First-principles data

revTPSS run on GaInAsSb (R3m), +4.5% uniaxial strain along [0001] finished: volume = 29.5 Å³ per atom
DFT-PBEsol run on InGaSSe, sheet (remark: doubtful) finished: ionization potential = 5.67 eV
DFT (LDA) run on hexagonal ScFeGe (#189), no spin (remark: doubtful: it includes the strain energy of another functional's geometry) finished: energy relative to the ferromagnetic start = -82.98 meV per Fe atom
rigid-ion Morse (force field) run on TiSiO4 (C2), -1% biaxial strain in the (010) plane finished: energy relative to the unstrained cell = 0.574 meV/atom, mean in-plane stress, positive in tension = -0.657 GPa
PET-OMAD-S (machine-learned potential) run on VNb5N6 (P-6m2), +2% biaxial strain in the (11-20) plane, other dimensions held finished: energy relative to the unstrained cell = 17.34 meV/atom, mean in-plane stress, positive in tension = 13.23 GPa
DFT (r2SCAN) run on tetragonal MnFePt₃Ni₃ (#99) finished: density of states within about 0.2 eV of the Fermi level = 0.517 states/eV per atom, spin polarisation near the Fermi level = -33.89 %, largest spin moment on one atom = 3.789 μB
DFT-PBEsol run on CdZnO2 (R3m) finished: lattice constant a = 3.354 Å, lattice constant c = 16.96 Å, density = 6.323 g/cm³, mean distance to the nearest neighbour = 2.013 Å
DFT-PBEsol run on HfSnS2Te2, sheet, +1.5% uniaxial strain in its plane, at right angles to a shortest lattice vector (remark: doubtful) finished: work function = 5.43 eV
PET-OMAD-S (machine-learned potential) run on rhombohedral MgCdHf₂O₆ (#146), +1.12% shear strain between [0001] and [11-20] finished: energy relative to the unstrained cell = 0.239 meV/atom, shear stress = 0.562 GPa
PET-OMat-S (machine-learned potential) run on orthorhombic HfZr₃C₂N₂ (#25) finished: shear modulus (Hill average) = 155.6 GPa, Young's modulus (Hill average) = 381.4 GPa, Poisson's ratio (Hill average) = 0.225, longitudinal speed of sound in a polycrystal = 7.240 km/s, transverse speed of sound in a polycrystal = 4.311 km/s, elastic Debye temperature = 612.3 K
hybrid DFT (HSE06) run on cubic CeOS (#216) finished: calculated band gap = 2.19 eV
RPBE run on tetragonal BaFe₂PbO₆ (#123), -2.4% biaxial strain in the (001) plane finished: density of states within about 0.2 eV of the Fermi level = 0.259 states/eV per atom, spin polarisation near the Fermi level = -10.08 %, largest spin moment on one atom = 2.831 μB
PET-MAD-S 1.6 (machine-learned potential) run on Ti4AlN3 (P63/mmc), -1.2% uniaxial strain along [11-20] finished: volume = 11.2 Å³ per atom [experiment: unstrained Ti4AlN3 (P63/mmc): volume 11.33 Å³/atom (diffraction)]
DFT (r2SCAN) run on orthorhombic TaNbAsP (#44), -1.2% biaxial strain in the (010) plane finished: lattice constant a = 3.336 Å, lattice constant b = 3.441 Å, lattice constant c = 11.46 Å, density = 9.585 g/cm³, mean distance to the nearest neighbour = 2.543 Å, shortest distance from Ta to its first shell of neighbours = 2.508 Å
EAM (force field) run on orthorhombic Ti₂W₅ (#69) finished: volume = 16.3 Å³ per atom
DFT-PBE run on rhombohedral Ge₃C (#160) finished: lowest optical phonon at the zone centre (negative if imaginary) = 80.78 cm⁻¹